{"formula": "La₂AsBi", "sg": "#166", "xc": "DFT (LDA)", "electronic density of states near the Fermi level (within about 0.2 eV) [states/eV per atom]": 0.163, "⟨vF⟩ [10⁵ m/s]": 4.337}
{"formula": "ScRhZn₄", "sg": "#216", "case": "+2.4% axial strain in the [001] direction", "xc": "DFT-r2SCAN", "remark": "without LO-TO splitting", "maximum zone-center phonon frequency (no LO-TO splitting) [cm⁻¹]": 335}
{"formula": "TiTaGe", "sg": "#59", "xc": "PET-OMAD-S (machine-learned potential)", "remark": "without LO-TO splitting", "maximum zone-center phonon frequency (no LO-TO splitting) [cm⁻¹]": 262}
{"formula": "La₂AuGe", "sg": "#225", "xc": "AM05", "formation energy from the elements [eV atom⁻¹]": -0.71}
{"formula": "alpha-PbO2-type titanium dioxide", "xc": "DFT-HSE06", "cell parameter a [angstrom]": 4.532, "b [angstrom]": 5.488, "c lattice constant [angstrom]": 4.878, "mass per unit volume [g cm⁻³]": 4.373, "average nearest-neighbor distance ⟨dNN⟩ [angstrom]": 1.865, "lab value": "a = 4.531, b = 5.501, c = 4.906 Å (powder, on the paper's own axes), density 4350 kg/m³ (α-PbO2 type, orthorhombic, theoretical (X-ray) density)"}
{"formula": "PbCdSe₂", "sg": "#26", "xc": "DFT-r2SCAN", "cell volume per atom [Å3/atom]": 33.1}
{"formula": "ordered Al₀.₂₅In₀.₇₅N", "sg": "#215", "xc": "DFT-r2SCAN", "longitudinal sound speed in the polycrystalline material [km/s]": 6.283, "isotropic aggregate VS [km/s]": 3.310, "Debye temperature from elastic constants [K]": 455.6}
{"formula": "ZnHOF", "sg": "#160", "case": "relaxed from the Cm phase", "xc": "DFT-PBEsol", "E − E(R3m) [meV per atom]": 0.00}
{"formula": "Sr₂CuZn", "sg": "#160", "case": "+1.2% axial strain in the [112̄0] direction", "xc": "DFT-r2SCAN", "computed electronic band gap [eV]": 0.00}
{"formula": "KC₂O₂", "sg": "#12", "xc": "DFT-PBEsol", "remark": "doubtful", "harmonic mean of the directional hole effective masses [m_e]": 4.166}
{"formula": "Cs₂PoI₆", "sg": "#87", "xc": "DFT-PBEsol", "formation energy from the elements [eV atom⁻¹]": -1.08}
{"formula": "YPdZn₂Al", "sg": "#44", "xc": "MACE-MPA-0 (machine-learned potential)", "bulk modulus B0 [GPa]": 77}
{"formula": "FePtNi2", "sg": "F222", "xc": "DFT-PBEsol", "computed electronic band gap [eV]": 0.00}
{"formula": "LiCu₃SSe", "sg": "#156", "xc": "DFT-HSE06", "min. optical phonon freq. at Γ (imag. as negative) [cm⁻¹]": -128.6}
{"formula": "Bi₂Te₂Se", "sg": "#11", "xc": "DFT-PBEsol", "formation energy from the elements [eV atom⁻¹]": -0.20, "lab value": "Bi2Te2Se (R-3m): formation enthalpy -102 kJ/mol (at 298 K, by electromotive force measurements)"}
{"formula": "MgTiGa₆", "sg": "#123", "xc": "MACE-MPA-0 (machine-learned potential)", "remark": "without LO-TO splitting", "maximum zone-center phonon frequency (no LO-TO splitting) [cm⁻¹]": 229}